First-principles data

ilmenite-type LiNbO3 (space group R-3) (+4.5% shear strain between [1-100] and [11-20]) was studied in HSE, where its computed band gap equals 5.44 eV. In experiments on unstrained LiNbO3 (R3c), the optical gap is 3.78 eV (single crystal, indirect, non-reduced crystal, optical absorption).

Within LDA, ZnZrRuRh (space group F-43m) is found to have a computed band gap of 0.00 eV.

cubic PdNb3 (space group Pm-3n, No. 223) was studied in HSE12s, where its computed band gap equals 0.00 eV.

trigonal Sn3SSe3Te2 (space group P3m1, No. 156) was studied in BEEF-vdW, where its computed band gap equals 0.00 eV.

Within HSEsol, CrB-type YGe (space group Cmcm, No. 63) (+1.6% biaxial strain in the (001) plane, other dimensions held) is found to have a computed band gap of 0.00 eV. As measured, unstrained YGe (Cmcm) has a band gap of 0 eV (metallic, no gap).

Within HSE, CaRhSn3 (space group I4mm) is found to have a computed band gap of 0.00 eV.

B2 PdAl (space group Pm-3m) (+1.12% shear strain between [110] and [001]) was studied in HSEsol, where its computed band gap equals 0.00 eV.

hexagonal MnCd2S3 (space group P6_3mc, No. 186) (+1% biaxial strain in the (11-20) plane) was studied in PBE0 (remark: not the ground state), where its computed band gap equals 2.58 eV.

orthorhombic AuPd4Cr (space group Pmmm, No. 47) was studied in r²SCAN, where its computed band gap equals 0.00 eV.

PdTeO3 (space group P21/m) (+1% biaxial strain in the (001) plane, other dimensions held) was studied in GW (G₀W₀@r2SCAN), where its computed band gap equals 1.89 eV.

Within HSE, cubic zirconium monosilicide (space group Pm-3m, No. 221) is found to have a computed band gap of 0.00 eV. As measured, ZrSi (B27, Pnma) has a band gap of 0 eV (metallic, no gap).

monoclinic Pt2SSeTe2 (space group Cm, No. 8) was studied in HSE12, where its computed band gap equals 0.00 eV.

Within B1WC, tetragonal Pt2TiZrSi2 (space group P-4m2, No. 115) (-2.4% biaxial strain in the (100) plane) is found to have a computed band gap of 1.79 eV.

Within GW (G₀W₀@HSE06), orthorhombic HfSr2S4 (space group Pbam, No. 55) (-0.5% uniaxial strain along [010]) is found to have a computed band gap of 2.91 eV.

Within HSE, CdSnS2 (space group R-3m) is found to have a computed band gap of 0.63 eV.

cubic potassium metal (space group Im-3m, No. 229) (+2% biaxial strain in the (001) plane) was studied in HSE, where its computed band gap equals 0.00 eV. When unstrained K (bcc, Im-3m) is measured, the band gap is 0 eV (a metal, no gap).

Within HSE, hexagonal TiSiC2 (space group P6_3mc, No. 186) (-3% biaxial strain in the (10-10) plane) is found to have a computed band gap of 1.65 eV.

Within r2SCAN0, orthorhombic In2AlN3 (space group Imm2, No. 44) is found to have a computed band gap of 2.53 eV.

Within HSE, Mg3ZnO4 (space group Pmmm) is found to have a computed band gap of 4.80 eV.

tetragonal Sn2ZnMgAs4 (space group I-4, No. 82) was studied in LC-ωPBE, where its computed band gap equals 5.48 eV.

orthorhombic osmium diboride (+2% biaxial strain in the (001) plane) was studied in HSEsol, where its computed band gap equals 0.00 eV. When unstrained OsB2 (orthorhombic, Pmmn) is measured, the band gap is 0 eV (metallic, no gap).

Within DD-r2SCANH, monoclinic Zn4SSeTe2 (space group Cm, No. 8) (-3% uniaxial strain along [010]) is found to have a computed band gap of 1.49 eV.

trigonal Bi2Mg2Ca (space group P-3m1, No. 164) (-0.75% biaxial strain in the (0001) plane) was studied in rSCAN, where its computed band gap equals 1.15 eV.

Within HSE, tetragonal RuWNbTa (space group P4mm, No. 99) is found to have a computed band gap of 0.00 eV.

NiCu4 (space group I4/m) (-2.4% biaxial strain in the (001) plane) was studied in r²SCAN, where its computed band gap equals 0.00 eV. As measured, unstrained Cu0.8Ni0.2 (alloy) has a band gap of 0 eV (metallic, no gap).

Within AM05+U, cubic InY3N (space group Pm-3m, No. 221) (on the lattice of Sc3InN) is found to have a computed band gap of 0.00 eV.

Within GGA-PBEsol, stannite HgCu2SiTe4 (-0.8% uniaxial strain along [100]) (remark: doubtful: the gap is so narrow that the bands may be crossed or inverted) is found to have a computed band gap of 0.04 eV.

Within GGA-PBEsol, tetragonal Be2SSe (space group P-4m2, No. 115) is found to have a computed band gap of 2.29 eV.

Within HSE, tetragonal bismuth oxyselenide (space group I4/mmm, No. 139) (at 5 GPa) is found to have a computed band gap of 1.29 eV.

tetragonal ZnCuPd2 (space group P4mm, No. 99) was studied in r2SCAN+rVV10 (remark: doubtful: it relaxed to a cell whose proportions differ from the given one's by over 8%), where its computed band gap equals 0.00 eV.

Within HISS, hexagonal zirconium(IV) sulfide (space group P6_3mc, No. 186) (+2% uniaxial strain along [11-20]) is found to have a computed band gap of 2.29 eV. When unstrained ZrS2 (phase not stated) is measured, the band gap is 1.7 eV (bulk).

Ag2Rh5 (space group I4/mmm) (+3% uniaxial strain along [001]) was studied in optB88-vdW, where its computed band gap equals 0.00 eV.